Simulation summary

Sn2PtS3Se3 (Cm); r²SCAN+rVV10; average volume per atom: 23.2 A^3/atom
Ga3Al3N4P2 (Cm), (001) plane strained biaxially by -2.4%; PET-MAD-S 1.6 (machine-learned potential); average volume per atom: 13.1 A^3/atom
HfZr3O8 (Pmm2), +2% strain applied along the [010] axis; PET-MAD-S 1.6 (machine-learned potential); average volume per atom: 11.3 A^3/atom
AlPAs2 (P-3m1); rVV10; average volume per atom: 23.1 A^3/atom
fcc Fe (Fm-3m); GGA-PBE (remark: not the ground state); average volume per atom: 10.5 A^3/atom; vs experiment: volume = 11.58 Å³/atom (diffraction)
TaTi3Si4 (Pm); PET-MAD-S 1.6 (machine-learned potential); average volume per atom: 14.8 A^3/atom
CuScO2 (P4/mmm); LDA; average volume per atom: 9.9 A^3/atom; vs experiment: CuScO2 (P63/mmc): volume = 12.77 Å³/atom (50 K, diffraction)
wurtzite CdSe; rVV10; average volume per atom: 30.2 A^3/atom; vs experiment: volume = 28.05 Å³/atom (diffraction)